Crystal, Symmetry, System, Functional, Computed band gap [eV], observed
aragonite-type SrCO₃, -, -, revPBE+D3, 4.6, -
GdAs, Fm-3m, -, r2SCAN0, 0.2, -
Fe₂B₂O₅, P1̄, geometry optimized at the r²SCAN+U level, HISS, 4.9, band gap = 3.6 eV (absorption edge from diffuse reflectance)
cubic BaZrO3, Pm-3m, -, HSE06+D3, 4.8, "band gap = 4.97 eV (powder, 295 K, diffuse reflectance)"